Computed values

Crystal, Space group, System, Method, Remark, Result, experimental value
orthorhombic Y2Ni2Sn, "Immm, orthorhombic", -, r2SCAN+rVV10, -, volume 19.6 Å3/atom, -
tetragonal AgAlTe2 (silver aluminum telluride), "I-42d, tetragonal", "W substitutional on Al, on 1 of 8 sublattice sites", DD-RSH-CAM, -, computed maximum gap around the Fermi energy 1.251 eV; computed electronic gap between occupied and empty levels 1.251 eV; total magnetic moment per cell 1 Bohr magnetons; largest local spin magnetic moment μ_spin 0.790 Bohr magnetons, undoped AgAlTe2 (I-42d): band gap = 2.35 eV
Y3Au5, P-62m, "(10-10) surface, 12.6 Å film", DFT-HSE06, doubtful: it includes the strain energy of another functional's geometry, γ_surf 1.27 J/m², -
Ag2CdSnS4, Pm, "neutral Ag vacancy (site 1 of 2), 32-atom cell", DFT-r2SCAN, -, mean outward NN displacement Δr around the defect -0.139 Å; max. displacement of host atoms 0.251 Å, -
Nb2MoWO10, P-4m2, -, DFT-PBEsol, -, heat of formation -2.34 eV per atom, -
Rb2OsCl4Br2, I4/mmm, "(100) surface, 10.7 Å film", DFT-r2SCAN, -, net magnetic moment μ 0.22 μB per atom, -
monoclinic ordered Bi2S2.5Se0.5 (010), "C2/m, monoclinic", 4.0-Å-thick slab, DFT-r2SCAN, -, electron affinity (EA) 4.09 eV, -
Fe4CoAl2, R-3m, -, SOGGA, -, density of states within about 0.4 eV of the Fermi energy 0.963 states/eV per atom; spin polarization near E_F 13.60 %; largest local spin magnetic moment μ_spin 2.052 Bohr magnetons, -
monoclinic Ca2LaInSeS3, "Pm, monoclinic", -, DFT-r2SCAN, -, K_0 50 GPa, -
Ga2Al3O8, C2/m, "(100) surface, 13.5 Å film", DFT (LDA), doubtful: it includes the strain energy of another functional's geometry, γ_surf 1.24 J/m², -
monoclinic KTaO3 (potassium tantalate), "C2/c, monoclinic", "(001) slab, 10.5-Å-thick slab", DFT-HSE06, -, mean nearest-neighbour distance 2.010 Å; slab thickness d between the centres of the outermost atoms 10.06 Å; minimum interatomic distance 1.762 Å, -
monoclinic Zr3Ta5C8, "Cm, monoclinic", "neutral Zr vacancy (site 3 of 3), 48-atom supercell", HISS, -, density of states within about 0.4 eV of the Fermi energy 0.194 states/eV per atom, -
rhombohedral Cd3HgS2Se2, "R3m, rhombohedral", -, Stillinger-Weber (force field), -, volume 26.3 Å3/atom, -
monoclinic Nb4Mo3WB4, "Cm, monoclinic", -, DFT-PBEsol, -, heat of formation -0.56 eV per atom, -
CdZn2S3, P31m, -, DFT-r2SCAN, -, computed maximum gap around the Fermi energy 2.180 eV; computed electronic gap between occupied and empty levels 2.180 eV, -
monoclinic In2Al4P5Sb, "Cm, monoclinic", "neutral Al vacancy (site 2 of 4), 36-atom supercell", DFT-HSE06, -, computed electronic gap between occupied and empty levels 0.633 eV; total magnetic moment per cell 1 Bohr magnetons; largest local spin magnetic moment μ_spin 0.335 Bohr magnetons, -